Calculated properties

r2SCAN+D3(BJ) predicts that black phosphorus (P) (-2.25% uniaxial strain along [100]) (remark: without LO-TO splitting) has a highest-frequency Γ mode without LO–TO splitting of 496 1/cm. Measurements on unstrained P (orthorhombic A17 black phosphorus, Cmce) find a highest zone-centre phonon of 467 cm⁻¹ (Raman).
DFT-LDA predicts that Cs3OI (Pm-3m) (on the lattice of Rb3OI) (remark: without LO-TO splitting) has a highest-frequency Γ mode without LO–TO splitting of 145 1/cm.